diamond (C); PET-OMat-S (machine-learned potential); K0 424 GPa; vs experimental value: bulk modulus = 443 GPa (diamond)
intermetallic YHg [No. 221]; GGA-PBE; K0 66 GPa
In7AlAs6Sb2 [No. 6]; PET-OMat-S (machine-learned potential); K0 46 GPa
AgBiPI [No. 160]; MACE-MPA-0+D3(BJ) (machine-learned potential); K0 42 GPa
wurtzite InN [No. 186]; GFN1-xTB (tight binding); K0 77 GPa; vs experimental value: bulk modulus = 140 GPa (wurtzite, X-ray)
scandium copper gallium oxide (ScCu2GaO4) [No. 12]; SevenNet-l3i5+D3(BJ) (machine-learned potential); K0 147 GPa
SnTiSi2O8 [No. 119]; rigid-ion Morse (force field); K0 217 GPa
hafnium titanium nickel silicide (HfTi2NiSi4) [No. 6]; PET-OMat-S (machine-learned potential); K0 145 GPa
Ge3C [No. 160]; rev-vdW-DF2; K0 80 GPa
MoSTe [R3m]; LDA; K0 66 GPa
Ni4TiSiO8 [No. 216]; GGA-PBEsol; K0 208 GPa
cadmium tin mercury selenide (CdSnHg2Se4) [No. 47]; PET-MAD-S 1.6 (machine-learned potential); K0 61 GPa
Ga2AlP2Sb [No. 156]; LDA; K0 74 GPa
Bi2SeTe2 [No. 160]; PBE+D3(BJ); K0 40 GPa; vs experimental value: Bi2SeTe2 (alloy, R-3m): bulk modulus = 38.3 GPa (synchrotron powder diffraction)
intermetallic AgCuSn2 [No. 187]; PET-OMat-S (machine-learned potential); K0 60 GPa
intermetallic Mn3Fe3Ni4 [No. 123]; PET-OMat-S (machine-learned potential); K0 108 GPa